{"compound": "PtRhCu10", "space_group": "No. 12", "method": "SevenNet-l3i5 (machine-learned potential)", "G_Hill [GPa]": 45.01, "modulus of elasticity (Hill average) [GPa]": 123.7, "maximum zone-centre vibrational frequency of the computational cell [cm⁻¹]": 250.6, "ΔE_mix vs. Cmmm RhCu5 and Cmmm PtCu5 [meV atom⁻¹]": 1.345, "Hill-averaged Poisson ratio": 0.374, "longitudinal sound velocity v_l (polycrystalline) [km s⁻¹]": 4.641}
{"compound": "cubic MgO2", "method": "evGW0@PBEsol", "theoretical minimum direct band gap [eV]": 8.082, "lab value": "MgO2 (Pa-3): optical gap 4.41 eV (nanostructure, UV-Vis absorption)"}
{"compound": "RbAlAsH", "space_group": "No. 156", "method": "HSE06 hybrid DFT", "m_e* [m0]": 0.19}
{"compound": "Ni3PtAs8", "space_group": "No. 148", "method": "r2SCAN meta-GGA", "formation energy from the elements [eV per atom]": -0.34}
{"compound": "Mg2YSi2", "space_group": "No. 123", "system": "-1.6% equibiaxial strain in (001)", "method": "PET-OMAD-S (machine-learned potential)", "ΔE vs. the undeformed cell [meV atom⁻¹]": 5.344, "average in-plane stress (tensile positive) [GPa]": -2.768}
{"compound": "L1₁-ordered PtCu", "system": "under 9 GPa pressure", "method": "r2SCAN meta-GGA", "unit cell dimension a [Å]": 2.684, "length of lattice vector c [Å]": 12.61, "mass per unit volume [g/cm3]": 16.38, "⟨d_NN⟩ [Å]": 2.611, "shortest Pt–X distance (X in the first shell) [Å]": 2.611, "longest Pt–X distance (X = first-shell neighbor) [Å]": 2.684, "lab value": "PtCu (hongshiite, R-3m) at ambient pressure: density 15.63 g/cm³; PtCu (L1_1 (rhombohedral, ordered), R-3m) at ambient pressure: a = 2.7, c = 12.9 Å"}
{"compound": "Cd3Mg3S5Te", "space_group": "No. 156", "method": "r²SCAN0", "mean atomic volume [A^3/atom]": 25.2}
{"compound": "Sc2SeS2", "space_group": "Pm", "method": "r²SCAN+D3(BJ)-ATM", "one-third of the trace of the high-frequency dielectric tensor": 7.076, "n_∞ (orientational average)": 2.660}